First-principles data

Compound, Symmetry, Case, Method, Remark, Result, observed
V5S6, P-31c, -, PET-OMat-S (machine-learned potential), -, lowest optical phonon at the zone centre (negative if imaginary) -74.87 cm⁻¹, -
Zr3PtPdNiCd3, P-62m, -, r2SCAN, -, density of states within about 0.4 eV of the Fermi level 0.705 states/eV per atom, -
CaZrNb2O8, I-4m2, -, HSE06, -, energy of formation -3.0 eV per atom, -
SrPd5Ga2, Immm, -, SOGGA11, -, density of states within about 0.2 eV of the Fermi level 0.297 states/eV per atom, -
cubic perovskite CsMnCl3, -, "+3% (001) biaxial strain, out-of-plane dimension fixed", PBEsol, -, "largest spin moment on one atom 4.357 μB; magnetocrystalline anisotropy (positive for an easy axis) -0.003 meV/atom; magnetocrystalline anisotropy per volume (positive for an easy axis) -0.018 MJ/m³; orbital moment of the most magnetic element 0.004 μB; energy relative to the unstrained cell 10.68 meV/atom; mean in-plane stress, positive in tension 2.219 GPa", -
PtSn4, Ccce, -, HSE12, -, volume 23 Å³ per atom, volume 23.39 Å³/atom (diffraction)
Hf2V2C3N, R-3m, -, vdW-DF2, -, volume 11 Å³ per atom, -
Ti2AlRuN4, P-6m2, -, LDA, -, density of states within about 0.2 eV of the Fermi level 0.333 states/eV per atom, -
YbAu2, Fd-3m, -, PET-OMat-S (machine-learned potential), -, longitudinal speed of sound in a polycrystal 2.937 km/s; transverse speed of sound in a polycrystal 1.024 km/s; elastic Debye temperature 126.3 K, -
HfWN2, P-6, -, LDA, -, computed band gap 0.0 eV, -
VMo3B4, Cmc21, ordered Cmc21 structure with 50% unlike-atom pairs, PBEsol, -, energy of formation -0.6 eV per atom, -
NaAlSi, P4/nmm, ε_biax = +2% in the (001) plane, PBEsol+D3(BJ), -, computed band gap 0.0 eV, "unstrained NaAlSi (P4/nmm): band gap 0 eV (a metal, no gap)"
CaAsO3, R-3, -, r2SCAN+D3(BJ), doubtful, hole mass (harmonic mean over directions) 0.984 m_e, -
NiPt, Pmma, -, PBEsol+SOC, -, "density of states within about 0.2 eV of the Fermi level 1.690 states/eV per atom; largest spin moment on one atom 0.647 μB; largest orbital moment on one atom, in size 0.089 μB", "Ni0.5Pt0.5 (alloy, Fm-3m): ordered moment 0.28 μB (for Ni, magnetic diffuse neutron scattering)"
Fe3Se, Cmcm, -, MACE-MPA-0 (machine-learned potential), without LO-TO splitting, top optical phonon 194 cm⁻¹, -
CaLaFe4Ge4, P4/mmm, -, PBEsol, -, transverse speed of sound in a polycrystal 2.719 km/s; elastic Debye temperature 356.2 K, -
Y5LiIn4, P4/mmm, +2.4% uniaxial strain parallel to [100], LDA, -, density of states within about 0.2 eV of the Fermi level 0.809 states/eV per atom, -
Mo3GeSi5, I4mm, -, HSE06, doubtful: it includes the strain energy of another functional's geometry, energy of formation -0.5 eV per atom, -
Sb3S3O2, I4/mmm, "-4.5% (001) biaxial strain, out-of-plane dimension fixed", r2SCAN+D3(BJ), -, mean distance to the nearest neighbour 2.286 Å; shortest distance from Sb to its first shell of neighbours 2.207 Å; longest distance from Sb to its first shell of neighbours 2.594 Å, -
VPt2Al4, R-3m, -, r2SCAN, not the ground state, net moment 0.0 μB per atom, -
IrRh6In, P4/mmm, -, HSE06, -, computed band gap 0.0 eV, -
Mg2Cu4SiGeS6Se2, Cm, at 10 GPa, PBEsol, -, hole mass (harmonic mean over directions) 0.510 m_e, -
Fe5Co3NiPd, Cm, +1.5% uniaxial strain along [010], PBEsol, -, lattice constant a 11.66 Å; lattice constant b 4.101 Å; lattice constant c 4.954 Å; density 8.949 g/cm³; mean distance to the nearest neighbour 2.389 Å; shortest distance from Pd to its first shell of neighbours 2.470 Å, -
Pt10AlGaAs2, I4/mmm, -, PBEsol, -, elastic constant C33 281.4 GPa; elastic constant C44 84.47 GPa; Poisson's ratio (Hill average) 0.354; longitudinal speed of sound in a polycrystal 4.381 km/s; transverse speed of sound in a polycrystal 2.081 km/s; elastic Debye temperature 279.7 K, -